First-principles data

crystal	space group	case	observed	theory	remark	result
Mo2W5	R-3m	-	-	OFR2	-	volume per atom 15.7 A^3/atom
MnRbSe2	I-4m2	-	-	SCAN+rVV10	-	magnetization M 1.00 Bohr magnetons per atom
CuNbO3	C2/m	-	volume = 13.54 Å³/atom (diffraction)	PET-MAD-S 1.6 (machine-learned potential)	-	volume per atom 13.6 A^3/atom
MgY2	I4/mmm	+2.25% biaxial strain in the (100) plane	-	hybrid DFT (HSE06)	-	density of states within about 0.2 eV of the Fermi energy 0.858 states/eV per atom; average electron speed at the Fermi level 2.948 10⁵ m/s; energy relative to the unstrained structure 6.928 meV/atom; average in-plane stress (σxx + σyy)/2 (tensile > 0) 1.608 GPa
Ba2Cd4CoIr	Amm2	-	-	DFT (PBEsol)	-	volume per atom 24.4 A^3/atom
AuIn2Ni2	I4mm	-	-	DFT (r2SCAN)	-	ρ 10.66 g/cm³; mean nearest-neighbour (NN) spacing 2.647 Å; unit-cell edge length a 3.070 Å; unit cell dimension c 17.97 Å; average of the 9 shortest interatomic distances from the Ni site 2.579 Å
B13C2	R-3m	-	-	LAK	-	density of states within about 0.4 eV of the Fermi energy 0.214 states/eV per atom
BeMg5NiSe8	Immm	-	-	evGW@r2SCAN	-	computed minimum direct energy gap 1.910 eV
PdSi2	I4/mmm	-	-	DFT-LDA	-	volume per atom 14.4 A^3/atom
Co2Cu3Mo	P-6m2	-	-	PBEsol+DMFT	-	maximum PM-phase persistent d-shell moment 1.072 Bohr magnetons; maximum equal-time d-shell moment 1.741 Bohr magnetons; mass enhancement factor 2.759
MgLi2PbS4	I-42m	-	-	PBEsol+D3(BJ)	without LO-TO splitting	maximum zone-center phonon frequency (no LO-TO splitting) 444 1/cm
Au2PdSn4	R-3m	-	-	HSE12s	-	computed band gap 0.00 eV
γ-MnS	P63mc	at 1 GPa	MnS (F-43m) at ambient pressure: volume = 21.95 Å³/atom (diffraction)	mBEEF	not the ground state	volume per atom 22.3 A^3/atom
PdSe2	Pa-3	-1% uniaxial strain along [010]	-	MACE-MPA-0 (machine-learned potential)	-	energy relative to the unstrained structure 0.483 meV/atom; stress along the uniaxial loading direction (positive for tension) -0.761 GPa
C2H6S2	P212121	-	-	LC-ωPBE	-	computed band gap 10.96 eV
AuPt2	Fd-3m	-	-	DFT (r2SCAN)	-	volume per atom 17.0 A^3/atom